When USiS [P4/nmm] (ε_biax = +0.8% in the (001) plane) is calculated with HISS, the largest spin moment on one atom is 1.844 μB.
When FeRh2S4 [P-1] (+2% uniaxial strain along [001]) is calculated with DFT (r2SCAN), the largest spin moment on one atom is 3.314 μB, the energy relative to the unstrained cell is 2.805 meV/atom and the uniaxial stress, positive in tension is 2.738 GPa.
When InGaCrAlO6 [R3] (spins parallel) is calculated with PBEsol+U, the largest spin moment on one atom is 2.898 μB.
When ilmenite nickel titanium trioxide [R-3] (uniaxially strained by +1% along [0001]) is calculated with DFT-PBEsol, the largest spin moment on one atom is 1.489 μB, the energy relative to the unstrained cell is 0.563 meV/atom and the uniaxial stress, positive in tension is 2.039 GPa. Experiment gives unstrained NiTiO3 (R-3) an ordered moment of 2.3 μB (for Ni, neutron diffraction).
When Na2FeRuSe6 [R-3] is calculated with hybrid DFT (HSE06) (remark: doubtful), the largest spin moment on one atom is 3.493 μB.
We ran LMBJ on Rb2VF4 [I4/mmm] (ferromagnetic alignment) and found that its largest spin moment on one atom is 2.744 μB.
When RuTaO4 [P2/c] is calculated with MN15-L, the largest spin moment on one atom is 0.903 μB.
We ran hybrid DFT (HSE06) on VSnPtTe6 [Cm] and found that its largest spin moment on one atom is 1.987 μB.
We ran rev-vdW-DF2+SOC on FePdSe4 [C2/m] (ferromagnetic alignment) and found that its largest spin moment on one atom is 1.233 μB and its largest orbital moment on one atom, in size is 0.080 μB.
We ran hybrid DFT (HSE06) on BaLaFeAsO6 [Cm] and found that its largest spin moment on one atom is 3.658 μB.
We ran AM05 on epsilon-triiron nitride (ferromagnetic alignment) and found that its largest spin moment on one atom is 1.917 μB. Experiment gives Fe3N (P6322) an ordered moment of 2.2 μB (powder, for Fe, 4.2 K, time-of-flight neutron diffraction).
When CoC4N2H4I2 [Cmmm] is calculated with hybrid DFT (HSE06), the largest spin moment on one atom is 0.897 μB.
We ran hybrid DFT (HSE06) on KCrSe2 [R-3m] and found that its largest spin moment on one atom is 3.165 μB.
We ran hybrid DFT (HSE06) on Rb3CrTe4 [I-43m] (ε_biax = -1.5% in the (001) plane) and found that its largest spin moment on one atom is 2.928 μB.
When Rb2LiCrI6 [P-3m1] (ε_biax = -2.25% in the (0001) plane) is calculated with AM05, the largest spin moment on one atom is 2.979 μB.
When SrMnWO6 [P312] is calculated with PBEsol+SOC, the largest spin moment on one atom is 2.700 μB and the largest orbital moment on one atom, in size is 0.023 μB.
When Cr2AuSe4 [Fd-3m] (spin arrangement: tetrahedral) is calculated with DFT (r2SCAN), the largest spin moment on one atom is 2.812 μB and the energy relative to the parallel start is 96.79 meV per Cr atom.
We ran DFT (r2SCAN) on TiRhCoGe [R3m] (+1.6% biaxial strain in (0001), no Poisson relaxation) and found that its largest spin moment on one atom is 1.604 μB.
When NiGe2F6 [C2/m] is calculated with rev-vdW-DF2, the largest spin moment on one atom is 1.673 μB.
We ran hybrid DFT (HSE06) on dibarium ferrite (Ba2Fe2O5) [P4/mmm] (AFM ↑↑↓↓) and found that its largest spin moment on one atom is 3.825 μB. Measurements on BaFeO2.5 (monoclinic vacancy-ordered perovskite, P21/c) find an ordered moment of 3.8 μB (for Fe, 300 K, neutron powder diffraction).
When zircon gadolinium orthovanadate (+1.5% strain along [110], no Poisson relaxation) is calculated with hybrid DFT (HSE06), the largest spin moment on one atom is 6.845 μB.
When CoRh2Se4 [C2/m] is calculated with MGGAC, the largest spin moment on one atom is 2.421 μB.
We ran rSCAN on CrGaB2O6 [R-3] and found that its largest spin moment on one atom is 2.739 μB.
When O [P41212] is calculated with BEEF-vdW, the largest spin moment on one atom is 0.822 μB and the energy relative to the C2/m structure is 4.06 meV/atom.
We ran DFT (LDA) on manganese monoselenide (MnSe) [R-3m] and found that its largest spin moment on one atom is 3.901 μB and its hole mass (harmonic mean over directions) is 0.200 m_e.
We ran DFT-PBEsol on CsCrSb2S7 [C2] (magnetic moments in a 120° spiral) and found that its largest spin moment on one atom is 2.518 μB and its energy relative to the parallel start is 0.749 meV per Cr atom.
We ran DFT-PBEsol on Cm3CdO4 [R-3m] and found that its largest spin moment on one atom is 6.244 μB.
When AgNi2IO6 [R3] (ε_biax = -2% in the (0001) plane) is calculated with HISS (remark: not the ground state), the largest spin moment on one atom is 1.798 μB, the energy relative to the unstrained cell is 8.511 meV/atom and the mean in-plane stress, positive in tension is -6.039 GPa.
When gadolinium orthoniobate (GdNbO4) [C2/c] (ε_biax = +1% in the (001) plane) is calculated with PBEsol+U+SOC, the largest spin moment on one atom is 6.807 μB and the largest orbital moment on one atom, in size is 0.008 μB.
We ran HSE12s on Pu2SOH2 [P-4m2] and found that its largest spin moment on one atom is 4.395 μB.
We ran hybrid DFT (HSE06) on an ultrathin sheet of vanadium tribromide (VBr3) (remark: doubtful: the cells may be in different spin or electronic states, so their differences needn't come from the stated change) and found that its largest spin moment on one atom is 2.073 μB.
We ran WC on LaCr2AlO6 [R3] (remark: not the ground state) and found that its largest spin moment on one atom is 2.689 μB.